SrTe2 [#140] by r2SCAN → shear modulus 21 GPa, Young's modulus 52 GPa
Mg3Ru2 [P4132], (221) surface by r2SCAN → surface energy 1.57 J/m²
YZr4O9 [#1] by r2SCAN → volume 12.3 Å³ per atom
Cd4Se3S [#215] by r2SCAN+rVV10 → net magnetic moment 0.00 μB per atom
Ra3Bi2O6 [#139] by r2SCAN → formation energy -2.11 eV per atom
In2SbAs(112) [#115] by r2SCAN+rVV10 → ionization potential 4.87 eV
AuInI4 [P21/m] by HSE06 → theoretical least direct gap 2.90 eV, theoretical band gap with spin-orbit coupling 2.47 eV
BaLaF5 [#11] by r2SCAN+rVV10 → net magnetic moment 0.00 μB per atom
BiMnVO5 [#14] by r2SCAN+U (remark: the magnetic order is undecided) → largest atomic moment 4.14 μB, magnetisation 0.50 T, lead of parallel spins over the best other order -1 meV per magnetic atom
Fe5Ni4 [#139] by r2SCAN → bulk modulus 192 GPa
Ca3NbO6 [R-3] by r2SCAN → shear modulus 38 GPa, Young's modulus 102 GPa
Th2Cu2Sn(061) [#65] by r2SCAN+rVV10 → surface energy 1.48 J/m²
LiCu2 [#71] by r2SCAN → formation energy 0.00 eV per atom
Fe9Ga [#123] by r2SCAN → bulk modulus 165 GPa
Rb2Mg3H8 [#166] by r2SCAN → mean energy to give off all its H2 1.04 eV per molecule, mass that it can give off as H2 3.20 %
Ti2In2N [R-3m] by r2SCAN → formation energy -0.93 eV per atom
ScFe3B2 [#191] by r2SCAN with spin-orbit coupling in second variation → orbital moment of the most magnetic atom in r2SCAN 0.046 μB
Pb2HfTiO6 [#107] by r2SCAN → formation energy -2.64 eV per atom
D022 TaNi3 [I4/mmm], (112) surface, no spin by r2SCAN → work function 4.93 eV
KCu4As2 [#166] by r2SCAN → density 5.90 g/cm³, energy above competing phases -15 meV/atom, cohesive energy 3.39 eV/atom, states at Fermi level 0.28 per eV per atom
AlSiCN(11-20) [#156] by r2SCAN+rVV10 → ionization potential 5.40 eV
RaSi [#63] by r2SCAN → formation energy -0.35 eV per atom
BaSiO3 [#2] by G0W0 with the Bethe-Salpeter equation (from r2SCAN) → theoretical optical gap by G0W0 and the Bethe-Salpeter equation 6.45 eV, energy of the lowest direct exciton by G0W0 and the Bethe-Salpeter equation 6.45 eV, theoretical binding energy of the exciton that the optical gap counts 0.70 eV
Magnéli phase V5O9 [#2] by r2SCAN → formation energy -2.67 eV per atom [expt.: formation enthalpy = -3393 kJ/mol (powder, 298.15 K, combustion calorimetry)]